First-principles data

tritin tetranitride (P31c, #159); WC; theoretical direct gap E_g,dir: 0.297 eV; vs expt.: Sn3N4 (γ, spinel, Fd-3m): band gap 1.55 eV
Ag3AsSe3 (R3c), -1% biaxial strain in the (0001) plane; r2SCAN+D4; theoretical direct gap E_g,dir: 1.376 eV
MgCd3S2Se2 (Amm2); hybrid DFT (HSE06); theoretical direct gap E_g,dir: 2.241 eV
FeSi-type RuSi (P213), +3% biaxial strain in the (001) plane, other dimensions held; hybrid DFT (HSE06) (remark: doubtful: the step to a band edge, which was taken from another method's bands, may not hold here); theoretical direct gap E_g,dir: 0.750 eV; vs expt.: unstrained RuSi (P213): band gap 0.26 eV (electrical transport)
strontium dioxide (I4/mmm, #139); optB88-vdW; theoretical direct gap E_g,dir: 2.969 eV
zinc-blende ZnS (F-43m), +0.75% shear strain between [001] and [110]; revPBE; theoretical direct gap E_g,dir: 2.328 eV; vs expt.: unstrained ZnS (zincblende, F-43m): band gap 3.68 eV (300 K)
Ge3Si3N8 (R3, #146), -3.6% uniaxial deformation along [0001], cell otherwise fixed; HSE06@PBE; theoretical direct gap E_g,dir: 4.871 eV
hexagonal cadmium monosulfide, +6.75% shear, axes [0001] and [1-100]; HSE06@PBE; theoretical direct gap E_g,dir: 2.015 eV; vs expt.: unstrained CdS (greenockite, P63mc): band gap 2.4 eV
InGaN2 (P3m1, #156); DFT-PBEsol; theoretical direct gap E_g,dir: 0.174 eV; vs expt.: In0.5Ga0.5N (alloy, wurtzite, P63mc): band gap 1.75 eV (film, 295 K, optical absorption)
MgLa2S4 (Fd-3m, #227), at 4.5 GPa; HSE06@PBE; theoretical direct gap E_g,dir: 2.534 eV
TiO2 (P3121), +1% uniaxial strain along [11-20], other dimensions held; PBE0; theoretical direct gap E_g,dir: 5.866 eV; vs expt.: unstrained TiO2 (anatase, I41/amd): smallest direct gap 3.5 eV
NaScSe2 (R-3m, #166); hybrid DFT (HSE06); theoretical direct gap E_g,dir: 3.047 eV
NaSb2NbO6 (P4mm, #99); HSE06@PBE; theoretical direct gap E_g,dir: 2.279 eV
wurtzite cadmium(II) telluride; hybrid DFT (HSE06); theoretical direct gap E_g,dir: 1.622 eV; vs expt.: CdTe (wurtzite, P63mc): band gap 1.53 eV (nanostructure, micro-photoluminescence)
Pb3Zr2TiO9 (Pm), -2% biaxial strain in the (001) plane; HSEsol; theoretical direct gap E_g,dir: 4.058 eV
MgGeN2 (P3m1); r2SCAN+D3(BJ); theoretical direct gap E_g,dir: 0.633 eV; vs expt.: MgGeN2 (Pna21): band gap 4.28 eV (film, optical transmittance)